First-principles data

Crystal	Symmetry	System	experimental value	Method	Result
Na3Sc3Ag6AsP5	P3, #143	-	-	PBE	ΔE_f -0.6 eV/atom
Ru3Pt (100)	Imm2, #44	6.8 Å thick	-	PBE	DOS within ~0.2 eV of E_F 1.324 states/eV per atom
Ge2Sn3SiN8	Pm, #6	-	-	PBE	bulk elastic modulus 142 GPa
RuNi2Si6	I4/mmm	-	-	PBE	volume per atom 14 Å³ per atom
IrBr3	C2/m	sheet, 1 layer	-	r²SCAN+D3(BJ)	electron affinity χ 3.9 eV
Al4Se3S	P3m1	Sn substituting for Al (site 2 of 4), 1 in 16	-	r²SCAN+D3(BJ)	unit cell dimension a 3.703 angstrom; unit-cell edge length c 16.29 angstrom; average distance from the dopant site to its 4 nearest neighbors 2.632 angstrom; relative change in volume per atom 0.366 %
zinc-blende GaP (110)	F-43m, #216	9.6 Å thick	surface energy = 1.5 J/m² (single crystal, (110) face, indentation bend fracture)	PBEsol	γ_surf 0.9 J m-2
alpha-Al2O3	R-3c	Si substituting for Al, 1 in 16	-	AM05	total spin magnetic moment of the cell 0.998 Bohr magnetons; highest spin magnetic moment among all atomic sites 0.348 Bohr magnetons
HfTi2N3	P-3m1	(10-10) surface, 5.4 Å film	-	PBE	computed E_gap 0.0 eV
2H-TaS2	-	-	volume = 19.18 Å³/atom (diffraction)	PBE+D3(BJ)	volume per atom 19 Å³ per atom
PdAu	-	(11-20) film, about 7 Å thick ({110} on the underlying cubic axes), with Ni for the outermost Pd	-	PBEsol	work function φ 5.1 eV
Ga2AsP (010)	Cm, #8	17.6 Å thick	-	rSCAN	ionization potential 5.3 eV